Computed values

Calculations on Si2N2O (Cmc21, #36) (-0.8% biaxial strain in the (100) plane) with r2SCAN yield a lattice constant a of 8.913 Å, a lattice constant b of 5.457 Å, a lattice constant c of 4.817 Å, a density of 2.840 g/cm³, a mean distance to the nearest neighbour of 1.661 Å and a shortest distance from Si to its first shell of neighbours of 1.625 Å. When Si2N2O (Cmc21) is measured, a = 8.843, b = 5.473, c = 4.835 Å (diffraction, on the paper's own axes). When unstrained Si2N2O (sinoite, Cmc21) is measured, the density is 2.84 g/cm³ (calculated density). Calculations on InAu2Sb (Pm, #6) (-1.5% uniaxial strain along [010]) with r2SCAN yield a lattice constant a of 4.204 Å, a lattice constant b of 3.869 Å, a lattice constant c of 5.577 Å, a density of 11.86 g/cm³, a mean distance to the nearest neighbour of 2.801 Å and a shortest distance from Sb to its first shell of neighbours of 2.805 Å. Calculations on RuB (I41md) with r2SCAN yield a lattice constant a of 2.835 Å, a lattice constant c of 10.07 Å, a density of 9.177 g/cm³ and a mean distance to the nearest neighbour of 2.168 Å. Calculations on In2AlN2As (P3m1, #156) with r2SCAN yield a lattice constant a of 3.649 Å, a lattice constant c of 18.19 Å, a density of 5.690 g/cm³ and a mean distance to the nearest neighbour of 2.117 Å.